Calculated properties

compound & space group & method & result & experiment \\
\hline
CrRu₄Al₃ & P4/mmm & r2SCAN & elastic constant C11 369 GPa; elastic constant C12 146 GPa; elastic constant C13 159 GPa; elastic constant C33 353 GPa; elastic constant C44 141 GPa; elastic constant C66 144 GPa & - \\
germanium monophosphide (GeP) & Cmc2₁ & r2SCAN+rVV10 & average volume per atom 22.0 Å³ per atom & GeP (C2/m): volume = 20.75 Å³/atom (90 K, diffraction) \\